First-principles data

With mBJ, we obtain for InAlS3 (space group R-3c) a conduction-band effective mass of 0.20 mₑ.
Calculations on SnSiO4 (space group C2) (-1.2% biaxial strain in the (010) plane) with PBE+D3(BJ) yield a conduction-band effective mass of 0.60 mₑ.
Calculations on beta-Si3N4 (space group P63/m) (+1.6% uniaxial strain along [0001]) with GFN1-xTB (tight binding) yield a conduction-band effective mass of 1.34 mₑ. Measurements on Si3N4 (amorphous) find an electron mass of 0.5 m_e (film, approximate value).
With DFT-PBEsol, we obtain for LiAgTa2O6 (space group R32) (+3% biaxial strain in the (0001) plane, other dimensions held) a conduction-band effective mass of 0.51 mₑ.
Calculations on cubic Rb2SiF6 (space group Fm-3m) with DFT-r2SCAN yield a conduction-band effective mass of 0.54 mₑ.
With DFT (LDA), we obtain for tetragonal BaTi2SnO6 (space group P4/mmm, #123) (remark: doubtful) a conduction-band effective mass of 0.61 mₑ.
Calculations on orthorhombic ordered Ga0.5Al0.5N (space group Pmc2_1, #26) ([010] axis strained uniaxially by -2%) with DFT-r2SCAN yield a conduction-band effective mass of 0.26 mₑ.
With DFT-PBE, we obtain for monoclinic MgCdZn4O6 (space group Cm, #8) ([010] axis strained uniaxially by -0.8%) a conduction-band effective mass of 0.16 mₑ.
Calculations on orthorhombic ScNbO4 (space group Cmmm, #65) (applied [100]–[001] shear of +1.2%) with DFT-PBEsol yield a conduction-band effective mass of 0.82 mₑ.
Calculations on alpha-cristobalite-like CO2 (space group P41212) (-3.6% biaxial strain in the (001) plane, other dimensions held) with PBEsol+D3 yield a conduction-band effective mass of 1.02 mₑ.
Calculations on monoclinic Sn2GeSiO8 (space group C2/m, #12) with vdW-DF-C09 yield a conduction-band effective mass of 0.20 mₑ.
Calculations on tetragonal CaPbHf2O6 (space group P4/mmm, #123) with DFT (LDA) (remark: doubtful) yield a conduction-band effective mass of 0.47 mₑ.
Calculations on MgSn5O6 (space group P4mm) (+0.8% biaxial strain in the (001) plane) with PBE+D3(BJ) yield a conduction-band effective mass of 0.34 mₑ.
With DFT-PBE, we obtain for BaSnS3 (space group P63/mmc) a conduction-band effective mass of 0.65 mₑ.
With DFT-r2SCAN, we obtain for orthorhombic ordered Cd0.5Zn0.5S (space group Ima2, #46) a conduction-band effective mass of 0.17 mₑ.
With DFT-r2SCAN, we obtain for cubic perovskite SrTiO3 (in the BaTiO3 lattice) a conduction-band effective mass of 0.64 mₑ. Measurements on SrTiO3 (Pm-3m) find an electron mass of 1.8 mₑ (roughly, a density-of-states mass, at light doping, below 9 K, from the electronic specific heat, on Nb-doped single crystals).
With MS2, we obtain for hexagonal BN (applied [1-100]–[11-20] shear of +3.6%) a conduction-band effective mass of 0.55 mₑ.
With PBE+D3(BJ), we obtain for BiSbO4 (space group P21/c) a conduction-band effective mass of 0.51 mₑ.
With DFT-PBEsol, we obtain for NaCa2Nb3O10 (space group P4/mmm) a conduction-band effective mass of 0.44 mₑ.
With DFT-r2SCAN, we obtain for monoclinic ordered Ga0.75Al0.25N (space group Pm, #6) a conduction-band effective mass of 0.22 mₑ.
Calculations on rhombohedral YAl3O6 (space group R3, #146) with DFT-PBEsol yield a conduction-band effective mass of 0.43 mₑ.
Calculations on triclinic Hf2ZrSnO8 (space group P1, #1) ([001] axis strained uniaxially by +2.4%) with vdW-DF-C09 (remark: doubtful) yield a conduction-band effective mass of 1.46 mₑ.
Calculations on CdZnTe2 (space group P-4m2) (-0.8% uniaxial strain along [001]) with DFT-PBEsol yield a conduction-band effective mass of 0.07 mₑ.
With DFT (LDA), we obtain for monoclinic TaSbO5 (space group Pm, #6) (-1.6% (100) biaxial strain) a conduction-band effective mass of 0.49 mₑ.